First-principles data

With HSE12, we obtain for the Nb-Al-Co compound NbAlCo in P63/mmc, No. 194 (on the lattice of NbRuCo) a spin polarisation near the Fermi level of -35.45 % and a largest spin moment on one atom of 1.836 μB. Calculations on the Mn-Fe-Pt-Ni compound Mn3Fe3Pt2Ni4 in P2/m, No. 10 with GGA-PBEsol yield a volume of 12 Å³ per atom. With HISS, we obtain for Hf4N2O5 in I4cm a calculated smallest direct gap of 4.922 eV, a hole mass (harmonic mean over directions) of 1.591 m_e, a shear modulus (Hill average) of 135.0 GPa, a Young's modulus (Hill average) of 344.2 GPa, an elastic constant C11 of 498.1 GPa and an elastic constant C12 of 141.6 GPa. Calculations on YAg2Al2 in I4/mmm with HSE06 hybrid DFT yield a volume of 20 Å³ per atom. Calculations on ZrW2O8 (zirconium tungsten oxide) in P-3m1, No. 164 with r²SCAN+D3(BJ) (remark: doubtful: it relaxed to a cell whose proportions differ from the given one's by over 8%) yield an energy of formation of -2.6 eV per atom. Calculations on InGa2Al3As6 (indium gallium aluminum arsenide) in P3m1, No. 156 with GGA-PBEsol yield a calculated smallest direct gap of 0.530 eV. Calculations on the Cr-Ir compound Cr3Ir in Pm-3n, No. 223 with SCAN yield an energy of formation of -0.2 eV per atom. With r2SCAN meta-GGA, we obtain for the Ti-Pd-Ag compound TiPd2Ag4 in C2/m, No. 12 (at 5 GPa) a volume of 16 Å³ per atom. Calculations on Cs2PtBi2 in Cmcm with r2SCAN meta-GGA (remark: doubtful) yield a hole mass (harmonic mean over directions) of 1.141 m_e. With GGA-PBEsol, we obtain for the Zr-Rh-Al compound ZrRhAl5 in P4/mmm, No. 123 a volume of 17 Å³ per atom. With r2SCAN meta-GGA, we obtain for GaIn3AlN5 (gallium indium aluminum nitride) in R3m, No. 160 (-2.25% uniaxial strain along [11-20], other dimensions held) an energy relative to the unstrained cell of 5.881 meV/atom and a uniaxial stress, positive in tension of -6.227 GPa. Calculations on CTe2 in Pbcn with GW (G₀W₀@HSE06) yield a calculated smallest direct gap of 2.491 eV. With evGW@r²SCAN, we obtain for CsK2Ag3C6 in C2/m a calculated band gap of 4.9 eV. With MS0, we obtain for the Li-Ni compound LiNi5 in Cmmm, No. 65 (remark: doubtful: it includes the strain energy of another functional's geometry) an energy relative to the P-62m structure of -36.93 meV/atom. With SCAN, we obtain for In4GaN4As in I-4m2, No. 119 a density of states within about 0.2 eV of the Fermi level of 0.122 states/eV per atom. Experimentally, unstrained PbO2 (P42/mnm) has a volume of 13.87 Å³/atom (diffraction). Calculations on pyrite-type PbO2 in Pa-3, No. 205 (+1% biaxial strain in the (001) plane) with WC yield a volume of 14 Å³ per atom.